First-principles data

According to AM05, NiAuSn (I4/mmm) has a formation enthalpy of -0.16 eV/atom.

At the vdW-DF2 level, Sc<sub>3</sub>RhNi<sub>2</sub> (P4/mmm) shows a minimum optical phonon frequency ω<sub>min</sub> at the Γ point (imaginary modes negative) of 82.17 cm^-1.

At the rVV10 level, Ti<sub>2</sub>Co (I4/mcm) shows an average DOS within approximately ±0.4 eV of the Fermi level of 1.446 states/eV per atom.

At the DFT (PBEsol) level, Al4As3Sb (R3m) (on the lattice of Ga4As3Sb) shows a minimum optical phonon frequency ω<sub>min</sub> at the Γ point (imaginary modes negative) of 45.56 cm^-1.

According to vdW-DF2, Sc4N2SbTe (P-6m2) has a volume per atom of 18.4 Å3/atom.

At the DFT (PBEsol) level, Pb2PtSeS2 (C2/c) shows a minimum optical phonon frequency ω<sub>min</sub> at the Γ point (imaginary modes negative) of -227.6 cm^-1.

At the HISS level, Ca2AgSn (P4/mmm) (remark: doubtful) shows a ⟨v<sub>F</sub>⟩ of 7.572 10⁵ m/s.

At the DFT-LDA level, Li<sub>2</sub>CaMgCl<sub>6</sub> (R3) shows a formation enthalpy of -2.21 eV/atom.

According to HISS, Sr<sub>2</sub>PtAl (R3m) (under uniaxial strain of -2% in the [11-20] direction) has a volume per atom of 34.2 Å3/atom.

According to r2SCAN+D3(BJ), ZrSnSe<sub>4</sub> (P2/m) (remark: without LO-TO splitting) has a highest optical phonon frequency at Γ of 252 cm^-1.

At the LDA+U level, Cs<sub>2</sub>PuCl<sub>6</sub> (P-3m1) ((11-20) biaxial strain, ε = +1.6%) shows a net magnetic moment μ of 0.44 μB per atom.

According to r2SCAN meta-GGA, Cu<sub>2</sub>ZnHfS<sub>4</sub> (I-42m) ((001) biaxial strain, ε = +0.8%) (remark: without LO-TO splitting) has a highest optical phonon frequency at Γ of 371 cm^-1.

At the mTASK level, Rb<sub>2</sub>Au<sub>2</sub>Se<sub>3</sub>S (Amm2) (remark: doubtful) shows a hole effective mass (harmonic mean over directions) of 3.667 m0.

At the r2SCAN meta-GGA level, Rh<sub>3</sub>Si (I4/mcm) shows an average DOS within approximately ±0.2 eV of the Fermi level of 0.785 states/eV per atom.

According to r2SCAN-L, BaKAuF<sub>6</sub> (C2) (remark: doubtful) has an electron band mass of 4.04 m0.

According to rVV10, AlZn<sub>3</sub>GaSe<sub>6</sub> (R3m) (cell parameters taken from ScZn<sub>3</sub>GaSe<sub>6</sub>) (remark: without LO-TO splitting) has a highest optical phonon frequency at Γ of 315 cm^-1.

According to SevenNet-0+D3(BJ) (machine-learned potential), SrCaAl<sub>2</sub>Si<sub>2</sub>O<sub>8</sub>F<sub>2</sub> (C2) has a polycrystalline shear modulus in the Voigt-Reuss-Hill approximation of 58.19 GPa, an E<sub>VRH</sub> of 150.6 GPa, a max. Γ phonon freq. (computed cell) of 944.1 cm^-1, a Voigt-Reuss-Hill Poisson ratio ν<sub>VRH</sub> of 0.294, a longitudinal wave velocity of the polycrystalline aggregate of 7.296 km/s and a polycrystalline shear wave velocity of 3.943 km/s.

At the r2SCAN meta-GGA level, normal spinel MgAl<sub>2</sub>O<sub>4</sub> ((111) biaxial strain, ε = -1.6%) shows an energy difference ΔE with respect to the unstrained lattice of 7.486 meV per atom and a mean biaxial stress (tension positive) of -7.805 GPa.

According to WC, Mg2NiAg (Fm-3m) (on the lattice of Mg2PtAg) has a net magnetic moment μ of 0.00 μB per atom.

Experiment gives CaSnO3 (orthorhombic perovskite, Pnma) a band gap of 4.4 eV. At the HSE06 hybrid DFT level, cubic perovskite CaSnO3 (Pm-3m) (remark: doubtful: two programs disagree under PBEsol) shows a calculated VBM–CBM gap of 3.55 eV.

According to HSE06 hybrid DFT, LaCuZnGe<sub>2</sub> (I-4m2) (remark: doubtful: it includes the strain energy of another functional's geometry) has a formation enthalpy of -0.58 eV/atom.

According to r2SCAN meta-GGA, Ca<sub>2</sub>MgAsSb (Cmc2<sub>1</sub>) (at p = 6 GPa) (remark: doubtful) has a ⟨ε<sub>∞</sub>⟩ of 8.806 and a directionally averaged long-wavelength refractive index of 2.967.

When unstrained ZnGeAs2 (I-42d) is measured, the band gap is 1.15 eV. According to LC-ωPBE, chalcopyrite ZnGeAs2 (I-42d) (+3.6% biaxial strain in the (110) plane, other dimensions held) has a calculated minimum direct band gap of 5.050 eV, an energy difference ΔE with respect to the unstrained lattice of 35.03 meV per atom and a mean biaxial stress (tension positive) of 6.735 GPa.

At the HSE06+D3 level, Sr<sub>2</sub>SCl<sub>2</sub> (R-3m) shows a calculated VBM–CBM gap of 4.91 eV.

According to PET-OMat-S (machine-learned potential), HfNbC (Pmn21) (remark: doubtful: the cell is unstable against strain in DFT) has a bulk elastic modulus of 209 GPa.

According to DFT (PBEsol), B3AlN3As (Amm2) (at 1.5 GPa) has a volume per atom of 8.9 Å3/atom.

In the lab, TaNi2 (I4/mmm) shows a = 3.154, c = 7.905 Å (diffraction). According to DFT (PBEsol), MoSi2-type TaNi<sub>2</sub> has a ρ<sub>calc</sub> of 12.93 g/cc, an average distance from each atom to its closest neighbor of 2.570 Å, a unit-cell edge length a of 3.136 Å, a cell parameter along the c axis of 7.789 Å and an average of the 12 shortest interatomic distances from the Ni site of 2.669 Å.

At the r2SCAN meta-GGA level, K<sub>2</sub>CaCd<sub>2</sub>Te<sub>4</sub> (C2/m) shows a formation enthalpy of -1.13 eV/atom.

According to SevenNet-l3i5 (machine-learned potential), CuSbF<sub>6</sub> (R-3) has a volume per atom of 16.0 Å3/atom.

At the SevenNet-0 (machine-learned potential) level, CuGePTe (R3m) shows a polycrystalline shear modulus in the Voigt-Reuss-Hill approximation of 5.92 GPa, an E<sub>VRH</sub> of 17.17 GPa, a C<sub>11</sub> of 68.88 GPa, a C<sub>12</sub> of 61.41 GPa, a C<sub>13</sub> of 51.04 GPa and a C<sub>33</sub> of 70.27 GPa.

Experiment gives LiAg2In (Fm-3m) a volume of 17.72 Å³/atom (diffraction). At the AM05 level, Heusler LiAg2In (Fm-3m) shows a volume per atom of 17.4 Å3/atom.

At the PBEsol+D3(BJ) level, Be2Sn2P3As (C2) (remark: doubtful: it includes the strain energy of another functional's geometry) shows a formation enthalpy of -0.19 eV/atom.